Simulation summary

1. ZnCl2 [#137]: RPBE//rev-vdW-DF2 (remark: not checked against measurements; has imaginary modes) enthalpy of formation -1.11 eV per atom [expt.: ZnCl2 (Pna21): formation enthalpy -415.1 kJ/mol (at 298 K)]